{"compound": "BeTi", "space_group": "Pm-3m, no. 221", "system": "Cu_Ti, substituted fraction x = 1/32", "method": "DFT (r2SCAN)", "remark": "doubtful", "net spin moment of the cell [μB]": 1.004, "largest spin moment on one atom [μB]": 0.144}
{"compound": "CaAuIn", "space_group": "Pnma", "method": "DFT (r2SCAN)", "lattice constant a [Å]": 7.371, "lattice constant b [Å]": 4.600, "lattice constant c [Å]": 8.445, "density [g/cm³]": 8.162, "mean distance to the nearest neighbour [Å]": 2.911, "shortest distance between two atoms [Å]": 2.797, "lab value": "a = 7.382, b = 4.594, c = 8.394 Å (diffraction, on the paper's own axes)"}
{"compound": "K2Li2ThS4", "space_group": "C2/m, no. 12", "method": "PET-MAD-S 1.6 (machine-learned potential)", "lowest optical phonon at the zone centre (negative if imaginary) [cm⁻¹]": 70.18}
{"compound": "Zr3Pd4", "space_group": "R-3", "system": "Zn substituting for Pd (site 2 of 3), 1 in 16", "method": "rev-vdW-DF2", "remark": "doubtful: it includes the strain energy of another functional's geometry", "substitution energy [eV]": 0.93}
{"compound": "CaPd4Ga6", "space_group": "P-6m2, no. 187", "system": "Al_Ga (11-fold site), 5.56% Al substitution", "method": "hybrid DFT (HSE06)", "density of states within about 0.4 eV of the Fermi level [states/eV per atom]": 0.296}
{"compound": "Sc5Sb4Se", "space_group": "Immm, no. 71", "system": "neutral Sb_Sc (site 2 of 3), pure-element reservoirs, 30-atom supercell", "method": "hybrid DFT (HSE06)", "remark": "doubtful: it includes the strain energy of another functional's geometry", "formation energy [eV]": 3.58}
{"compound": "Ca2ZrO4 (010) surface", "space_group": "Pbam, no. 55", "system": "4.9 Å thick", "method": "hybrid DFT (HSE06)", "electron affinity [eV]": 1.27}
{"compound": "W2Ti3V3Si8", "space_group": "Pmm2, no. 25", "system": "Mn_W (next to 6 Si, 2 Ti and 4 W), substituted fraction x = 1/4", "method": "HSE03", "remark": "doubtful: it relaxed to a cell whose proportions differ from the given one's by over 8%", "density of states within about 0.4 eV of the Fermi level [states/eV per atom]": 0.451}